First-principles data

wurtzite AlN co-doped with Sr (8.33% of cation sites) and Ge (8.33% of cation sites), fully relaxed, single Al₄₀Sr₄Ge₄N₄₈ SQS | DFT (r2SCAN) (remark: not checked against measurements) | unit-cell edge length a: 3.176 angstrom | cell parameter c: 5.108 angstrom
Pca2₁ HfO₂ with Lu on 12.5% and Nb on 12.5% of the cation sites, fully relaxed, single Hf₂₄Lu₄Nb₄O₆₄ SQS | DFT (PBEsol) (remark: not checked against measurements) | unit-cell edge length a: 5.235 angstrom | cell parameter b: 5.023 angstrom | cell parameter c: 5.052 angstrom
perovskite SrTiO3 with 3 Ba for Sr in 4 formula units, lowest arrangement found, (110) film at -2% biaxial strain, space group Pmm2, pseudocubic axes a ≤ b | DFT (LDA) (remark: not checked against measurements; for one orientation of the dopants) | unit-cell edge length a: 3.913 angstrom | unit-cell edge length b: 3.913 angstrom | unit-cell edge length c: 3.846 angstrom | Vf.u.: 58.85 Å3 | mean octahedron–anion–octahedron bond angle: 175.3 degrees | maximum lattice angle deviation from 90°: 1.9 degrees
h-BN-like AlN with 33.3% Lu substitution on the cation sublattice, layers constrained to be planar, epitaxial constraint: wurtzite-phase (0001), biaxial strain +3%, single quasirandom configuration, Al₃₂Lu₁₆N₄₈ | r²SCAN+rVV10 (remark: not checked against measurements) | unit-cell edge length a: 3.411 angstrom | cell parameter c: 4.533 angstrom
SrTiO₃/BaZrO₃ superlattice (perovskite structure, (001) orientation), 3 and 1 cation planes in turn, stress-free, space group Pc, pseudocubic axes a ≤ b | DFT (LDA) (remark: not checked against measurements) | unit-cell edge length a: 3.934 angstrom | unit-cell edge length b: 3.934 angstrom | unit-cell edge length c: 3.932 angstrom | Vf.u.: 60.85 Å3 | mean octahedron–anion–octahedron bond angle: 168.0 degrees | maximum lattice angle deviation from 90°: 0.1 degrees
Hf-alloyed SrTiO₃ perovskite with 4 Hf on the Ti sublattice per 8 formula units, Cc (No. 9), one stress-free SQS cell, pseudocubic setting with a ≤ b ≤ c | DFT (PBEsol) (remark: not checked against measurements) | unit-cell edge length a: 3.973 angstrom | unit-cell edge length b: 3.997 angstrom | unit-cell edge length c: 3.997 angstrom | Vf.u.: 63.48 Å3 | mean octahedron–anion–octahedron bond angle: 162.7 degrees | maximum lattice angle deviation from 90°: 0.1 degrees
anatase TiO₂ co-doped with 4 In and 4 Ta on Ti sites per 8 formula units, stress-free P2/c cell, most stable atomic arrangement found, axes from the ideal anatase unit cell (a ≤ b) | DFT (LDA) (remark: not checked against measurements) | unit-cell edge length a: 3.924 angstrom | unit-cell edge length b: 3.924 angstrom | unit-cell edge length c: 10.528 angstrom | Vf.u.: 40.53 Å3 | maximum lattice angle deviation from 90°: 0.4 degrees
layered hexagonal (held flat) ZnO with Mg on 33.3% of the cation sites, stress-free, one quasi-random Zn32Mg16O48 cell | DFT (LDA) (remark: not checked against measurements) | unit-cell edge length a: 3.406 angstrom | cell parameter c: 4.298 angstrom
tetragonal YCuSb₂ in P4/nmm | DFT (r2SCAN) | lattice parameter along the a axis: 4.269 angstrom | cell parameter along the c axis: 10.030 angstrom [experiment: a = 4.258, c = 9.893 Å (polycrystal, X-ray powder diffraction refinement)]
tetragonal YRu₂Ge₂ in I4/mmm | DFT (r2SCAN) | lattice parameter along the a axis: 4.242 angstrom | cell parameter along the c axis: 9.803 angstrom [experiment: a = 4.225, c = 9.837 Å (diffraction)]
Be-doped rock-salt MgO (2 Be replacing Mg in 16 formula units), one quasi-random atomic arrangement, (001) film strained +1% along both in-plane directions, symmetry P1, pseudo-cubic axes ordered a ≤ b | r²SCAN+rVV10 (remark: not checked against measurements) | unit-cell edge length a: 4.205 angstrom | unit-cell edge length b: 4.221 angstrom | unit-cell edge length c: 4.138 angstrom | Vf.u.: 18.36 Å3 | maximum lattice angle deviation from 90°: 0.6 degrees
Pca2₁ ZrO₂ with Sc on 3.12% and Nb on 3.12% of the cation sites, fully relaxed, single Zr₃₀ScNbO₆₄ SQS | DFT (PBEsol) (remark: not checked against measurements) | unit-cell edge length a: 5.251 angstrom | cell parameter b: 5.043 angstrom | cell parameter c: 5.065 angstrom
rutile TiO2 with 2 Ga for Ti and 2 interstitial H in 8 formula units, lowest arrangement found, stress-free, space group P1, the ideal rutile cell's axes a ≤ b | DFT (LDA) (remark: not checked against measurements) | unit-cell edge length a: 4.447 angstrom | unit-cell edge length b: 4.688 angstrom | unit-cell edge length c: 2.922 angstrom | Vf.u.: 30.45 Å3 | maximum lattice angle deviation from 90°: 1.5 degrees
GaN in the sodium chloride structure with Be occupying 6.25% of the cation positions and 2.08% of the N positions left vacant to balance the charge, fully relaxed, single Ga₄₅Be₃N₄₇ SQS | DFT (LDA) (remark: not checked against measurements) | unit-cell edge length a: 4.189 angstrom
Ca-alloyed SrTiO₃ perovskite with 4 Ca on the Sr sublattice per 8 formula units, (110)-oriented film, -2% biaxial epitaxial strain, one SQS supercell, Pm symmetry, apc ≤ bpc | DFT (LDA) (remark: not checked against measurements; for one orientation of the dopants) | unit-cell edge length a: 3.796 angstrom | unit-cell edge length b: 3.833 angstrom | unit-cell edge length c: 3.746 angstrom | Vf.u.: 54.46 Å3
wurtzite Al₀.₆₇Sc₀.₃₃N co-doped with Ca (2.08% of cation sites) and Si (2.08% of cation sites), fully relaxed, single Al₃₀Sc₁₆SiCaN₄₈ SQS | DFT (r2SCAN) (remark: not checked against measurements) | unit-cell edge length a: 3.273 angstrom | cell parameter c: 5.024 angstrom